DFT results

Compound & Space group & Theory & Mean atomic volume [A^3/atom] & measured \\
\hline
K4Fe3F12 & C2/m & r2SCAN+U & 14 & K4Fe3F12 (R-3m): volume = 14.18 Å³/atom (296 K, diffraction) \\
trigonal NiSrLiF$_{6}$ & P$\bar{3}$1c, #163 & r2SCAN+U & 13 & - \\
Ca3SnSi2O9 & P21/c & r²SCAN & 13 & - \\
Heusler PbPd$_{2}$Y & Fm$\bar{3}$m, #225 & r²SCAN & 20 & volume = 19.46 Å³/atom (diffraction) \\
Pr3IrO7 & Cmcm & r²SCAN & 14 & - \\
triclinic AgScCr$_{2}$O$_{8}$·2H$_{2}$O & P$\bar{1}$, #2 & r²SCAN & 11 & volume = 11.36 Å³/atom (diffraction) \\
tetragonal Bi$_{2}$NdO$_{4}$Br & P4/mmm, #123 & r²SCAN & 18 & volume = 17.78 Å³/atom (diffraction) \\
hexagonal Ni$_{2}$Ag$_{3}$O$_{4}$ & P6$_{3}$/mmc, #194 & r2SCAN+U & 12 & volume = 11.72 Å³/atom (diffraction) \\
monoclinic PbS$_{3}$ & P2$_{1}$/m, #11 & r2SCAN+rVV10 & 25 & - \\
orthorhombic LuTe$_{3}$ & Cmcm, #63 & r2SCAN+rVV10 & 29 & - \\
LaIrO3 & Pnma & r²SCAN & 13 & - \\
tetragonal NbSiO$_{4}$ & I4$_{1}$/amd, #141 & r²SCAN & 11 & - \\
trigonal MoW$_{2}$Se$_{6}$ & P3m1, #156 & r2SCAN+rVV10 & 21 & - \\
kieserite-type MgSeO4·H2O & C2/c & r²SCAN & 11 & - \\
triclinic In$_{2}$ZnTe$_{3}$Se & P1, #1 & r2SCAN+rVV10 & 32 & - \\
orthorhombic Ta$_{2}$Bi$_{2}$SrO$_{9}$ & Aea2, #41 & r²SCAN & 14 & volume = 13.74 Å³/atom (diffraction) \\
tetragonal CdTl$_{4}$I$_{6}$ & P4/mnc, #128 & r2SCAN+rVV10 & 37 & volume = 37.12 Å³/atom (diffraction) \\
double perovskite OsPr$_{2}$LiO$_{6}$ & - & r²SCAN & 12 & - \\
rhombohedral Al$_{2}$Zr$_{5}$C$_{3}$ & R$\bar{3}$m, #166 & r²SCAN & 17 & - \\
cubic SmBa$_{2}$SbO$_{6}$ & Fm$\bar{3}$m, #225 & r²SCAN & 16 & volume = 15.37 Å³/atom (diffraction) \\
orthorhombic MnTbO$_{3}$ & Pnma, #62 & r2SCAN+U & 11 & volume = 11.49 Å³/atom (diffraction) \\
monoclinic HfSrF$_{6}$ & P2$_{1}$/c, #14 & r²SCAN & 16 & volume = 15.94 Å³/atom (293 K, diffraction) \\
CdCl2-type MnCl$_{2}$ & - & r2SCAN+U+rVV10 & 23 & - \\
Sr5CaS6 & C2/m & r2SCAN+rVV10 & 26 & - \\
Ca2Mn3O8 & C2/m & r2SCAN+U & 12 & volume = 11.53 Å³/atom (diffraction) \\
hexagonal CuLuO$_{2}$ & P6$_{3}$/mmc, #194 & r²SCAN & 14 & - \\
TmCrO4 & I4122 & r2SCAN+U & 13 & TmCrO4 (I41/amd): volume = 12.74 Å³/atom (diffraction) \\
monoclinic Mo$_{2}$Ho$_{2}$C$_{3}$ & C2/m, #12 & r²SCAN & 15 & volume = 14.50 Å³/atom (diffraction) \\
monoclinic Ga$_{2}$Ca$_{2}$GeO$_{7}$ & P2$_{1}$, #4 & r²SCAN & 13 & - \\
monoclinic Zr$_{2}$PdCuF$_{11}$ & C2/m, #12 & r²SCAN & 15 & - \\
trigonal GaPdLiF$_{6}$ & P$\bar{3}$1c, #163 & r²SCAN & 11 & - \\
monoclinic PdBi$_{2}$Li$_{8}$O$_{10}$ & C2/m, #12 & r²SCAN & 10 & volume = 10.37 Å³/atom (diffraction) \\